{"formula": "BaMg5Bi4", "sg": "P-3m1", "xc": "r2SCAN+rVV10", "volume [A^3/atom]": 30.6}
{"formula": "ScTiGe4", "sg": "Amm2", "xc": "r²SCAN", "volume [A^3/atom]": 17.2}
{"formula": "ordered Cd0.25Zn0.75Se", "sg": "I-42m", "xc": "r2SCAN+rVV10", "volume [A^3/atom]": 23.8}
{"formula": "NiPdGe2", "sg": "P2_1/m", "xc": "r²SCAN", "volume [A^3/atom]": 14.7}
{"formula": "Nb2S", "sg": "C2/m", "xc": "r²SCAN", "volume [A^3/atom]": 17.7}
{"formula": "TiNbO4", "sg": "I41md", "xc": "r2SCAN+U", "volume [A^3/atom]": 11.4}
{"formula": "CdSnSb2", "sg": "I-42d", "xc": "r²SCAN", "volume [A^3/atom]": 35.0}
{"formula": "CaMg4Zn", "sg": "Pmma", "xc": "r²SCAN", "volume [A^3/atom]": 24.0}
{"formula": "ScTeSe", "sg": "Cmcm", "xc": "r2SCAN+rVV10", "volume [A^3/atom]": 26.5}
{"formula": "Ge2ON2", "sg": "Cmc2_1", "xc": "r²SCAN", "volume [A^3/atom]": 13.8, "measured": "volume 13.68 Å³/atom (diffraction)"}
{"formula": "Ta3WS8", "sg": "Imm2", "xc": "r2SCAN+rVV10", "volume [A^3/atom]": 19.1}
{"formula": "NiSb2O4", "sg": "P42/mbc", "xc": "r2SCAN+U+rVV10", "volume [A^3/atom]": 14.8, "measured": "volume 14.79 Å³/atom (diffraction)"}
{"formula": "tetragonal Mn2B", "sg": "I4/mcm", "xc": "r²SCAN", "volume [A^3/atom]": 9.2, "measured": "volume 9.29 Å³/atom (diffraction)"}
{"formula": "Ag3(SO4)F", "sg": "P-43m", "xc": "rev-vdW-DF2", "volume [A^3/atom]": 14.0}
{"formula": "Ca3InN", "sg": "Pm-3m", "xc": "r²SCAN", "volume [A^3/atom]": 23.9}
{"formula": "Fe5Ni7", "sg": "C2/m", "xc": "r²SCAN", "volume [A^3/atom]": 11.1}